Calculated properties

Formula & Symmetry & Case & Method & Remark & Highest-frequency Γ mode without LO–TO splitting [cm⁻¹] & observed \\
\hline
InAl$_{2}$P$_{2}$Sb & P3m1, #156 & - & PET-OMAD-S (machine-learned potential) & without LO-TO splitting & 408 & - \\
TiTaGe$_{2}$ & R$\bar{3}$m, #166 & - & PBE & without LO-TO splitting & 273 & - \\
CuAu-ordered Ga$_{0.5}$In$_{0.5}$Sb & P$\bar{4}$m2, #115 & - & PBEsol & without LO-TO splitting & 200 & - \\
MgGeN2 & R-3m & - & SevenNet-l3i5 (machine-learned potential) & without LO-TO splitting & 653 & - \\
carbon (C) & Fd$\bar{3}$m, #227 & under an applied pressure of 9 GPa & PET-OMAD-S (machine-learned potential) & without LO-TO splitting & 1301 & C (diamond, Fd-3m) at ambient pressure: highest zone-centre phonon 1332 cm⁻¹ (single crystal, T2g, Raman) \\
ordered Cd$_{0.5}$Hg$_{0.5}$Se & P3m1, #156 & - & PBEsol & without LO-TO splitting & 181 & - \\
B1 scandium monosulfide & - & (111) plane strained biaxially by +2% & PET-MAD-S 1.6 (machine-learned potential) & without LO-TO splitting & 312 & - \\
zinc selenide (ZnSe) & - & (001) plane strained biaxially by +0.8% & PBEsol & without LO-TO splitting & 208 & unstrained ZnSe (zinc blende, F-43m): highest zone-centre phonon 205 cm⁻¹ (powder, 300 K, Raman scattering) \\
BeAl$_{2}$C$_{2}$ & P$\bar{3}$m1, #164 & - & PBEsol & without LO-TO splitting & 705 & - \\
InAuAgSb & P3m1 & - & PET-OMat-S (machine-learned potential) & without LO-TO splitting & 160 & - \\
BaAlGeH & P3m1 & at 8 GPa & PBEsol & without LO-TO splitting & 1230 & BaAlGeH (P3m1) at ambient pressure: highest zone-centre phonon 1250 cm⁻¹ (powder, infrared and inelastic neutron scattering) \\
RuCu & P$\bar{6}$m2, #187 & - & r2SCAN & without LO-TO splitting & 256 & - \\
beta-lead dioxide & P4$_{2}$/mnm, #136 & - & PBEsol & without LO-TO splitting & 615 & highest zone-centre phonon 653 cm⁻¹ (Raman) \\
CuInTe2 & I-42d & at 1.5 GPa & PET-OMAD-S (machine-learned potential) & without LO-TO splitting & 196 & - \\
D022 titanium trialuminide & - & (001) plane strained biaxially by -0.75% & PBE & without LO-TO splitting & 354 & - \\
rocksalt lead selenide & Fm$\bar{3}$m, #225 & (001) plane strained biaxially by -2.4% & GFN1-xTB (tight binding) & without LO-TO splitting & 47 & unstrained PbSe (Fm-3m): zone-centre TO phonon 44 cm⁻¹ (300 K) \\
MgZn2S3 & I-4m2 & - & PBEsol & without LO-TO splitting & 385 & - \\
TaNb$_{2}$C$_{3}$ & P$\bar{3}$m1, #164 & - & PBEsol & without LO-TO splitting & 664 & - \\
ordered Sc$_{0.75}$Ga$_{0.25}$N & R$\bar{3}$m, #166 & - & PBEsol & without LO-TO splitting & 660 & - \\
tetragonal titanium hydride & - & - & PBEsol & without LO-TO splitting & 1375 & - \\
NaAsCO & R3m, #160 & - & PBEsol & without LO-TO splitting & 1874 & - \\
PtCu$_{2}$Al & Fm$\bar{3}$m, #225 & - & MACE-MPA-0 (machine-learned potential) & without LO-TO splitting & 249 & - \\
zircon-type YAsO4 & I41/amd & - & PBEsol & without LO-TO splitting & 863 & highest zone-centre phonon 888 cm⁻¹ (powder, Raman) \\
MoCoRhCu & I-4m2 & - & PET-OMat-S (machine-learned potential) & without LO-TO splitting & 240 & - \\